DFT results

G0W0@HSE06 predicts that Cs2TeI6 (cesium tellurium iodide) (Fm-3m) (at the r2SCAN+rVV10 geometry) has a calculated bandgap of 2.33 eV. Experimentally, Cs2TeI6 (Fm-3m) has a band gap of 1.5 eV (powder, 300 K, UV-vis absorption).

r2SCAN+D3 predicts that beta-AgI (P63mc) has a calculated bandgap of 1.86 eV. In experiments on it, the band gap is 2.8 eV.

vdW-DF-cx gives Th3P4-type hafnium(IV) nitride a calculated bandgap of 1.08 eV. When it is measured, the band gap is 1.8 eV (cubic Th3P4 type, nearly direct; spectroscopy combined with theory, soft X-ray spectroscopy).

DFT-LDA gives Cs2CdGe3S8 (P212121) a calculated bandgap of 2.08 eV. Experimentally, it has a band gap of 3.38 eV (orthorhombic).

BEEF-vdW gives Bi2ZnB2O7 (bismuth zinc oxyborate) (Pba2) a calculated bandgap of 2.66 eV. When Bi2ZnB2O7 (phase not stated) is measured, the band gap is 3.03 eV.

PBE0 gives rock-salt lanthanum phosphide (Fm-3m) a calculated bandgap of 0.69 eV.

hybrid DFT (HSE06) gives Hg2SO4 (mercurous sulfate) (P2/c) a calculated bandgap of 3.41 eV.

CAM-B3LYP gives chalcopyrite silver gallium sulfide (based on the r2SCAN crystal structure) a calculated bandgap of 4.94 eV. Measurements on it find a band gap of 2.56 eV.

r2SCANh gives CaAlSiN3 (CASN) (Cc) a calculated bandgap of 4.59 eV. Experiment gives CaAlSiN3 (orthorhombic, Cmc21) a band gap of 4.91 eV.

rev-vdW-DF2 predicts that KH3Se2O6 (potassium trihydrogen selenite) (Pbcn) has a calculated bandgap of 4.41 eV. Measurements on it find an optical gap of 4.9 eV (single crystal, 298 K, approximate value, optical absorption edge).

evGW0 gives ferroelectric LiTaO3 (R3c) (on the r2SCAN structure) a calculated bandgap of 6.18 eV. In the lab, it shows a band gap of 4.7 eV.

G0W0@HSE06 predicts that chernovite (yttrium arsenate) (based on the r2SCAN crystal structure) has a calculated bandgap of 7.67 eV.

QSGW with the vertex predicts that rock-salt barium telluride (Fm-3m) (at the r2SCAN+rVV10 geometry) has a calculated bandgap of 3.09 eV.

an optimally tuned hybrid with spin-orbit coupling predicts that marcasite ruthenium diphosphide (based on the r2SCAN crystal structure) has a calculated bandgap of 0.79 eV. Experiment gives it an optical gap of 0.8 eV (300 K, direct).

PBE0 gives orthorhombic lanthanum indate (based on the r2SCAN crystal structure) a calculated bandgap of 5.03 eV.

G0W0@HSE06 gives orthorhombic lanthanum rhodate (based on the r2SCAN crystal structure) a calculated bandgap of 2.46 eV. In experiments on it, the band gap is 1.35 eV.

HISS gives FePS3 (iron phosphorus trisulfide) (C2/m) (at the r2SCAN+rVV10 geometry) a calculated bandgap of 3.38 eV.

r2SCANh predicts that nantokite (copper(I) chloride) (based on the r2SCAN crystal structure) has a calculated bandgap of 1.92 eV. Measurements on it find a band gap of 3.31 eV.

r2SCAN0 gives AsSeI (P21/c) a calculated bandgap of 3.26 eV.

HSE06 with spin-orbit coupling gives SrHI3O9 (P21/c) (based on the r2SCAN crystal structure) a calculated bandgap of 4.53 eV.

hybrid DFT (HSE06) predicts that AlV4S8 (F-43m) (based on the r2SCAN crystal structure) has a calculated bandgap of 0.24 eV.

G0W0@PBE gives LuCd4O(BO3)3 (Cm) (on the r2SCAN structure) a calculated bandgap of 3.91 eV.

RPBE gives chalcopyrite zinc silicon arsenide a calculated bandgap of 0.81 eV. In the lab, it shows a band gap of 1.74 eV.

G0W0@PBE predicts that Ba2BiInSe5 (Cmc21) (at the r2SCAN+rVV10 geometry) has a calculated bandgap of 1.89 eV. Measurements on it find an optical gap of 1.4 eV (powder, 298 K, diffuse reflectance).

G0W0@HSE06 gives Na2In2SiS6 (Cc) (based on the r2SCAN crystal structure) a calculated bandgap of 4.40 eV. Experiment gives it a band gap of 3.27 eV (monoclinic).

G0W0@r2SCAN gives CsIO3 (cesium iodate) (R3m) (based on the r2SCAN crystal structure) a calculated bandgap of 5.52 eV. Experiment gives CsIO3 (R3m) a band gap of 4.2 eV (powder).

HSE06, corrected for spin-orbit coupling gives Ba5In4Te4S7 (Imm2) a calculated bandgap of 2.00 eV. Measurements on Ba5In4Te4S7 (Imm2) find a band gap of 2.13 eV (optical absorption edge).

B3LYP gives CsCuS6 (P-1) (at the r2SCAN+rVV10 geometry) (remark: it relaxed far from the starting structure) a calculated bandgap of 2.24 eV. As measured, CsCuS6 (P-1) has a band gap of 2.2 eV.

G0W0@HSE06 predicts that IrS2 (iridium disulfide) (Pnma) (based on the r2SCAN crystal structure) has a calculated bandgap of 1.14 eV. Experimentally, it has an optical gap of 0.9 eV (300 K, direct).

B3LYP gives CaZn2N2 (P-3m1) (on the r2SCAN structure) a calculated bandgap of 2.33 eV. In experiments on it, the band gap is 1.9 eV (crystalline CaZn2N2, powder, 300 K, optical absorption).

hybrid DFT (HSE06) gives Cs2Hg3I8 (Cm) (at the r2SCAN+rVV10 geometry) (remark: it relaxed far from the starting structure) a calculated bandgap of 2.61 eV.

MS2 gives Mg2Pb (magnesium plumbide) (Fm-3m) a calculated bandgap of 0.00 eV.